Simulation summary

r²SCAN with the coupling to phonons predicts that InZr2Te4 [#10] has an electronic specific heat coefficient γ calculated with r2SCAN of 10.01 mJ/(mol K²).
Boltzmann equation in the hybrid HSE06 predicts that TlCuO [#15] (temperature: 300) (remark: relaxed again to a b axis 13% longer than its try's) has an average phonon linewidth-to-frequency ratio at 300 K from the Boltzmann transport equation with HSE06 of 12.70 %.
r²SCAN+rVV10 predicts that NaSiB6 [#74] has a compression modulus of 156 GPa.
DFT-r2SCAN predicts that LiBe2GaO4 [#121] (remark: without LO-TO splitting) has an ω_max(Γ) of 776 cm⁻¹.
Boltzmann equation in PBEsol predicts that SmHfZr4GeNbO16 [#17] (temperature: 300) has a directionally averaged lattice thermal conductivity κl at 300 K from the phonon BTE with PBEsol force constants of 1.46 W/(m K), a PBEsol Boltzmann-transport lattice thermal conductivity κl along the lowest-κ direction at 300 K of 1.13 W/(m K), a lattice thermal conductivity anisotropy κ_max/κ_min at 300 K (PBEsol, BTE) of 1.70, a phonon ⟨Γ/ω⟩ at 300 K (PBEsol, BTE) of 4.09 % and a fraction of lattice thermal conductivity due to wave-like tunneling at 300 K from the Boltzmann transport equation with PBEsol of 54.76 %.
PBEsol+DMFT at 600 K with no U on the anions, paramagnetic, at long wavelengths predicts that FeO2 [P42/mnm] (double counting: following, bands: pbesol, kelvin: 600, wavelength: 633) has a static electronic refractive index (DFT+DMFT) of 3.87.
DFT-r2SCAN predicts that Be2B2O5 [#36] (temperature: 300) has a LTC in the direction of easiest heat flow at 300 K from the phonon Boltzmann equation at the r2SCAN level of 87.53 W/(m K), an average LTC at 300 K excluding isotope scattering, from r2SCAN Boltzmann transport calculations of 65.60 W/(m K), a four-phonon (4ph) share of scattering among the phonons responsible for heat transport at 300 K from the Peierls–Boltzmann equation in r2SCAN of 2.3 %, a cutoff MFP giving half of the total lattice thermal conductivity at 300 K by the BTE with the r2SCAN meta-GGA of 132.9 nm, a κph,a (300 K, r2SCAN BTE) of 45.00 W/(m K) and a κL along b at 300 K (r2SCAN, phonon BTE) of 61.86 W/(m K).
r²SCAN+U+rVV10 predicts that NaTi2BrCl8 [C2/c] has a density of 2.65 g/cm3 and a formation energy with respect to competing phases of 11 meV atom⁻¹.
DFT-r2SCAN predicts that Ca2Y3Zn2N5 [#139] has a width of the energy window where the principal components of Re ε differ in sign of 0.34 eV, a CIELAB chroma C*ab of 6, a lightness in CIE L*a*b* colour space of 54, a CIELAB red–green component of 0.00, a colour coordinate b* of -6 and a minimum plasma frequency over polarization directions of 0.84 eV.
HSEsol gives Be4TeO7 [#186] a net magnetization of 0.00 μB per atom.
DFT-r2SCAN predicts that barium orthotellurate [#14] has a ΔHf of -2.50 eV/atom.
DFT-HSE06 predicts that BaGa4Te7 [#31] has a calculated band-gap energy of 1.62 eV.
As measured, Co0.5Mn0.5B (alloy, Pnma) has a saturation moment per atom of 0.4245 μB (VSM). DFT-r2SCAN predicts that MnCoB2 [#31] (remark: the magnetic order is undecided) has a net magnetization of 0.00 μB per atom.
DFT-r2SCAN gives a germanium nitride(10-10) slab [#159] a surface energy σ of 2.32 J/m².
DFT-HSE06 predicts that CdBeS2 [#122] has a calculated smallest direct gap of 3.56 eV.
DFT-r2SCAN predicts that Be2Si3O8 [#5] has a net magnetization of 0.00 μB per atom.